Computed values

Compound, Space group, lab value, Method, Result
orthorhombic indium monosulfide (InS), Pnnm, "band gap 1.9 eV (single crystal, 300 K, optical measurements)", G0W0 with spin-orbit coupling, calculated band-gap energy 2.37 eV
rhombohedral SrSnN2 (strontium tin nitride), R-3m, -, QSGW with the vertex, quasiparticle band gap from QSGW including vertex corrections 2.53 eV; smallest direct gap in vertex-corrected quasiparticle self-consistent GW 2.53 eV
Cs2NiP, P-6m2, -, r2SCAN+rVV10, volume per atom 33.0 Å³/atom
tetragonal hafnium silicon telluride (HfSiTe), P4/nmm, -, r²SCAN, formation enthalpy -0.79 eV atom⁻¹